Compound & Symmetry & Case & Method & Result & experimental value \\
\hline
nickel aluminate & I41/amd, tetragonal & C_O center, substituted fraction x = 1/16 & PBEsol & lattice parameter along the a axis 5.853 angstrom; lattice constant c 7.707 angstrom; mean distance between the dopant and its 4 nearest neighbours 1.968 angstrom; change in average atomic volume 0.478 % & - \\
scheelite-type YVO4 & I41/a & W substituting for V, 1 in 4 & r2SCAN & lattice parameter along the a axis 5.081 angstrom; lattice constant c 11.11 angstrom; mean distance between the dopant and its 4 nearest neighbours 1.789 angstrom; change in average atomic volume 1.222 % & - \\
Nb4O5 & P42/nmc & - & r2SCAN & lattice parameter along the a axis 6.662 angstrom; lattice constant c 4.809 angstrom; ρ 7.027 g cm⁻³; mean nearest-neighbour (NN) spacing 2.095 angstrom; smallest interatomic separation 2.082 angstrom & a = 6.651, c = 4.814 Å (diffraction) \\
SrPdGe3 & I4mm, tetragonal & Cu_Pd center, substituted fraction x = 1/5 & r2SCAN & lattice parameter along the a axis 4.492 angstrom; lattice constant c 10.18 angstrom; mean distance between the dopant and its 5 nearest neighbours 2.473 angstrom; change in average atomic volume -0.663 % & - \\
ordered GaAs0.5Sb0.5 & P1, triclinic & Ge_Ga center (site 8 of 8), substituted fraction x = 1/16 & r2SCAN & lattice parameter along the a axis 4.202 angstrom; unit cell dimension b 7.238 angstrom; lattice constant c 14.47 angstrom; mean distance between the dopant and its 4 nearest neighbours 2.592 angstrom; change in average atomic volume 1.124 % & - \\
Li3ClI2 & Imm2 & - & HSE06 & lattice parameter along the a axis 4.328 angstrom; unit cell dimension b 13.05 angstrom; lattice constant c 6.014 angstrom & - \\
Ta5NbAs3P3 & P3m1 & S substituting for P (site 1 of 3), 1 in 9 & r2SCAN & lattice parameter along the a axis 3.362 angstrom; lattice constant c 20.30 angstrom; mean distance between the dopant and its 6 nearest neighbours 2.536 angstrom; change in average atomic volume -0.189 % & - \\
Sc3ZnAl3Ge2 & P31m & - & r2SCAN & lattice parameter along the a axis 6.801 angstrom; lattice constant c 3.944 angstrom & - \\
CaAu5Al & I-4m2, tetragonal & - & r2SCAN & lattice parameter along the a axis 7.083 angstrom; lattice constant c 5.286 angstrom; ρ 13.17 g cm⁻³; mean nearest-neighbour (NN) spacing 2.791 angstrom; average distance between Al and its 10 nearest neighbours 2.832 angstrom & - \\
CsLiMgS2 & I-4m2, tetragonal & - & HSE06 & lattice parameter along the a axis 4.193 angstrom; lattice constant c 14.20 angstrom; ρ 3.036 g cm⁻³; mean nearest-neighbour (NN) spacing 2.714 angstrom; smallest interatomic separation 2.460 angstrom & - \\
silver antimony sulfide & Pnma, orthorhombic & - & r2SCAN & lattice parameter along the a axis 6.290 angstrom; unit cell dimension b 3.887 angstrom; lattice constant c 15.65 angstrom & - \\
HfSSe & P1 & - & r2SCAN+D3(BJ) & lattice parameter along the a axis 3.694 angstrom; unit cell dimension b 7.109 angstrom; lattice constant c 14.13 angstrom & - \\
Li2TlGaSe4 & I-4, tetragonal & - & HSE06 & lattice parameter along the a axis 5.943 angstrom; lattice constant c 11.46 angstrom & - \\
ZnAl2O4 spinel & Fd-3m & Ni substituting for Al, 1 in 16 & r2SCAN & lattice parameter along the a axis 8.085 angstrom; mean distance between the dopant and its 6 nearest neighbours 1.964 angstrom; change in average atomic volume 0.232 % & - \\
MgPt5Ga & P4/mmm, tetragonal & - & r2SCAN & lattice parameter along the a axis 3.922 angstrom; lattice constant c 7.233 angstrom & - \\
L10 AuCu & - & - & PBEsol & lattice parameter along the a axis 2.841 angstrom; lattice constant c 3.518 angstrom & a = 2.8, c = 3.67 Å (X-ray diffraction) \\